- Pd4Ni2Ge2Si (No. 38), Pd-site Zn (Zn_Pd) (site 1 of 3), 1 of 16 replaced: HSE06 substitution energy 1.08 eV
- MgLa2Ni3Sb4 (No. 115), neutral Ni vacancy (V_Ni) (5-fold site), 30-site supercell, all Δμ = 0 relative to the elemental phases: r2SCAN formation energy 0.35 eV
- Ba6HfO8 (Fm-3m), neutral Ba vacancy, 30-atom cell: rMS-RPBEl calculated widest gap near the Fermi level 2.797 eV, calculated gap between filled and empty levels 0.000 eV
- ordered Cd0.25Zn0.75S (No. 160), (11-20) surface, 7.7 Å slab: HISS calculated band gap 3.80 eV; vs experiment: Cd0.25Zn0.75S (alloy, P63mc): band gap 3.2 eV (film, optical absorption)
- Hf5Mo5Ge6 (No. 150), neutral Mo vacancy (V_Mo) (13-fold site), calculated in a cell of 32 atoms: r2SCAN+SOC density of states within about 0.4 eV of the Fermi level 0.574 states/eV per atom
- Mg4VO5 (No. 87), (001) surface, 6.4 Å slab: r2SCAN+D3(BJ)-ATM (remark: not the ground state) magnetic moment 0.30 μB per atom
- La2MnRh4Ge3 (No. 115), neutral Rh vacancy (V_Rh) (site 3 of 3), calculated in a cell of 30 atoms: r2SCAN (remark: not the ground state) density of states within about 0.4 eV of the Fermi level 0.545 states/eV per atom, spin polarisation near the Fermi level -6.45 %, net spin moment of the cell 11.99 μB, largest spin moment on one atom 4.093 μB
- SiTe2 (P21/c), sheet, 2 layers: HSE06+D3 electron affinity 3.65 eV